First-principles data

formula  symmetry  system  experiment  theory  cell volume per atom [Å³ per atom]
NbOCl2Br  C2/m  -  -  HSE06+D3(BJ)  23.3
BC8 Si  -  under an applied pressure of 2 GPa  Si (Ia-3) at ambient pressure: volume 18.26 Å³/atom (diffraction)  DFT (r2SCAN)  18.0
Ag6N2O6SeS  R3  -  -  hybrid DFT (HSE06)  15.4
Au3Ag2  C2/m  -  -  r2SCAN+rVV10  17.1
ZrSn2Se6  P-3m1  -  -  r2SCAN+D3(BJ)-ATM  26.3
AuAlSe2  P-4m2  -  -  rev-vdW-DF2  22.9
Ir3Ru  P4/mmm  -  -  BEEF-vdW  14.5
PbNbP2O8  C2/m  -  -  hybrid DFT (HSE06)  14.0